Calculated properties

As measured, BaNi2V2O8 (R-3) has an ordered moment of 1.55 μB (for Ni, at 8 K, by neutron diffraction, on a powder).
Q: What does r²SCAN+U give for barium nickel vanadate (BaNi2V2O8) in R-3?
A: The maximum spin moment within an atomic sphere is 1.68 μ_B.

Task: estimate the r²SCAN result for BCoNb in P-62m.
Answer: maximum spin moment within an atomic sphere 1.21 μ_B

Q: What does r²SCAN+U give for Al2Ba3MoO8 in P-3m1?
A: The maximum spin moment within an atomic sphere is 1.14 μ_B.

Q: What does r²SCAN+U give for iron(II) pyroborate (Fe2B2O5) in P-1?
A: The maximum spin moment within an atomic sphere is 3.43 μ_B.

Task: estimate the r²SCAN result for BaMgMnS3 in Cmcm.
Answer: maximum spin moment within an atomic sphere 4.00 μ_B

Task: estimate the r²SCAN result for Al2Fe3Nb in C2/m.
Answer: maximum spin moment within an atomic sphere 2.29 μ_B

Task: estimate the r²SCAN result for Ba2Eu3Si7 in P-62m.
Answer: maximum spin moment within an atomic sphere 6.77 μ_B

Q: What does r²SCAN+U give for Ba2CoO6Ta in Immm?
A: The maximum spin moment within an atomic sphere is 3.05 μ_B.

Q: What does r²SCAN+U+rVV10 give for Br9Cs3InMn2 in P-3m1?
A: The maximum spin moment within an atomic sphere is 4.49 μ_B.

Q: What does r²SCAN give for K3LiIr2O9 in P63/mmc?
A: The maximum spin moment within an atomic sphere is 0.55 μ_B and the E(best non-AM order) − E(best AM order) is -59 meV per magnetic atom.

Task: estimate the r²SCAN result for PdTi4V in C2/m.
Answer: maximum spin moment within an atomic sphere 2.17 μ_B

Q: What does r²SCAN give for Al3CuLa4O12 in Im-3m?
A: The maximum spin moment within an atomic sphere is 1.08 μ_B.